VZnLa₂O₆ (R3̄, no. 148) by PBE+U → lattice constant a 5.679 Å, lattice constant c 13.38 Å
MnCo6Pt (P4/mmm), -2% uniaxial strain along [110] by DFT (PBEsol) (remark: doubtful) → lattice constant a 3.493 Å, lattice constant c 7.127 Å, density 11.53 g/cm³, mean distance to the nearest neighbour 2.443 Å, shortest distance from Mn to its first shell of neighbours 2.442 Å, longest distance from Mn to its first shell of neighbours 2.494 Å
ordered Zr₀.₅Ti₀.₅Si₂ (Amm2, no. 38), +1% (001) biaxial strain by DFT (PBE) → lattice constant a 3.665 Å, lattice constant b 3.658 Å, lattice constant c 14.12 Å, density 4.410 g/cm³, mean distance to the nearest neighbour 2.564 Å, shortest distance from Ti to its first shell of neighbours 2.645 Å
Li2InGa2As (P3m1) by DFT (PBEsol) → lattice constant a 4.385 Å, lattice constant c 6.885 Å, density 4.968 g/cm³, mean distance to the nearest neighbour 2.695 Å
TlAgI₂ (I4/mcm, no. 140), -1% (001) biaxial strain by DFT (PBEsol) → lattice constant a 8.124 Å, lattice constant c 7.646 Å, density 7.451 g/cm³, mean distance to the nearest neighbour 3.004 Å, shortest distance from I to its first shell of neighbours 2.826 Å, longest distance from I to its first shell of neighbours 2.826 Å; vs expt.: unstrained TlAgI2 (I4/mcm): a = 8.35, c = 7.66 Å (300 K, X-ray diffraction)
IrRuEuP₂ (P3₂21, no. 154) by PBE+U → lattice constant a 6.723 Å, lattice constant c 7.049 Å
C15 Pt₂Na (Fd3̄m, no. 227), 2.5 GPa by DFT (PBEsol) → lattice constant a 7.439 Å, density 13.33 g/cm³, mean distance to the nearest neighbour 2.781 Å, mean distance from the Pt site to its 6 nearest neighbours 2.630 Å; vs expt.: Pt2Na (C15 Cu2Mg type, Fd-3m) at ambient pressure: a = 7.48 Å
matlockite-type BaFBr (P4/nmm), -1.2% uniaxial strain along [110] by DFT (PBEsol) → lattice constant a 4.429 Å, lattice constant c 7.436 Å, density 5.378 g/cm³, mean distance to the nearest neighbour 2.869 Å, shortest distance from F to its first shell of neighbours 2.637 Å, longest distance from F to its first shell of neighbours 2.637 Å; vs expt.: unstrained BaFBr (P4/nmm): density = 4.96 g/cm³ (291 K); unstrained BaFBr (PbFCl type, P4/nmm): a = 4.503, c = 7.435 Å
NiPd (C2/m, no. 12) by DFT (PBE) → lattice constant a 8.922 Å, lattice constant b 2.707 Å, lattice constant c 4.511 Å, density 10.35 g/cm³, mean distance to the nearest neighbour 2.548 Å, β of the conventional cell 103.5 °
Ni4B3 (C2/c) by DFT (PBEsol) → lattice constant a 6.310 Å, lattice constant b 4.828 Å, lattice constant c 7.766 Å, density 7.665 g/cm³, mean distance to the nearest neighbour 1.970 Å, β of the conventional cell 101.9 °; vs expt.: a = 6.428, b = 4.88, c = 7.819 Å (crystal structure refinement, on the paper's own axes), density = 7.43 g/cm³ (monoclinic, theoretical density)
chalcopyrite AlAgS₂ (I4̄2d, no. 122) by DFT (PBEsol) → lattice constant a 5.627 Å, lattice constant c 10.45 Å, density 3.995 g/cm³, mean distance to the nearest neighbour 2.324 Å, shortest distance from Ag to another atom 2.509 Å; vs expt.: a = 5.707, c = 10.28 Å (chalcopyrite, 298 K), density = 3.94 g/cm³ (chalcopyrite)
PtNi3Ge4 (Pm), +2.25% biaxial strain in the (100) plane by DFT (PBEsol) → lattice constant a 5.271 Å, lattice constant b 3.588 Å, lattice constant c 5.999 Å, density 9.684 g/cm³, mean distance to the nearest neighbour 2.372 Å, shortest distance from Ni to its first shell of neighbours 2.310 Å
AlMnGd₃S₇ (P6₃, no. 173) by PBE+U → lattice constant a 9.791 Å, lattice constant c 6.164 Å; vs expt.: a = 9.715, c = 6.12 Å
ordered Si₁.₅Sn₀.₂₅Ge₀.₂₅C (P1, no. 1), +0.5% (001) biaxial strain by r2SCAN meta-GGA → lattice constant a 3.210 Å, lattice constant b 5.687 Å, lattice constant c 9.199 Å, density 4.095 g/cm³, mean distance to the nearest neighbour 2.007 Å, shortest distance from Sn to its first shell of neighbours 2.477 Å
CoFeB (Cm, no. 8), -1.6% uniaxial deformation along [010] by DFT (PBEsol) → lattice constant a 7.108 Å, lattice constant b 4.078 Å, lattice constant c 7.015 Å, density 8.205 g/cm³, mean distance to the nearest neighbour 2.089 Å, shortest distance from B to its first shell of neighbours 2.018 Å
WSSe (P3m1), +1.6% biaxial strain in the (0001) plane by PBE+D3(BJ) → lattice constant a 3.264 Å, lattice constant c 24.76 Å, density 8.570 g/cm³, mean distance to the nearest neighbour 2.472 Å, shortest distance from S to its first shell of neighbours 2.423 Å, longest distance from S to its first shell of neighbours 2.433 Å